Crystal	Symmetry	System	Functional	Result	measured
MoP<sub>2</sub>	Cmc2<sub>1</sub>	point defect As<sub>Mo</sub>, 8.33% As-doped	N12	N(E) within ~0.4 eV of E<sub>F</sub> 0.230 states/eV per atom	-
RhCo3	P63/mmc	-	vdW-DF	N(E) within ~0.4 eV of E<sub>F</sub> 1.212 states/eV per atom; spin polarisation near the Fermi level -20.28 %; largest on-site spin moment 1.687 μ_B	-
Co<sub>2</sub>GeMn	P4/mmm	-	GGA-PBEsol	N(E) within ~0.4 eV of E<sub>F</sub> 0.478 states/eV per atom; spin polarisation near the Fermi level 48.45 %; largest on-site spin moment 2.969 μ_B	Co2GeMn (Fm-3m): ordered moment = 3.25 μB (for Mn, XMCD)
Al<sub>5</sub>Mn<sub>2</sub>Y	I4/mmm	-	GGA-PBEsol	N(E) within ~0.4 eV of E<sub>F</sub> 0.506 states/eV per atom; spin polarisation near the Fermi level -23.27 %; largest on-site spin moment 2.145 μ_B	-
Ge<sub>5</sub>MoSi<sub>5</sub>W<sub>4</sub>	P1	point defect As<sub>Ge</sub> (next to 2 Ge, 3 Si and 5 W), site fraction 1/10	GGA-PBEsol	N(E) within ~0.4 eV of E<sub>F</sub> 0.203 states/eV per atom	-
Ba<sub>2</sub>Ga<sub>4</sub>PdZn<sub>3</sub>	P-4m2	point defect V<sub>Ga</sub><sup>×</sup> (site 2 of 3), 30-atom simulation cell	HSE03	N(E) within ~0.4 eV of E<sub>F</sub> 0.441 states/eV per atom	-
GaRu<sub>5</sub>Ti<sub>4</sub>	P4/mmm	point defect Si<sub>Ga</sub>, site fraction 1/4	HSE	N(E) within ~0.4 eV of E<sub>F</sub> 0.153 states/eV per atom	-
AgBiTe<sub>2</sub>	R-3m	point defect Sb<sub>Te</sub>, site fraction 1/14	LDA	N(E) within ~0.4 eV of E<sub>F</sub> 0.320 states/eV per atom	-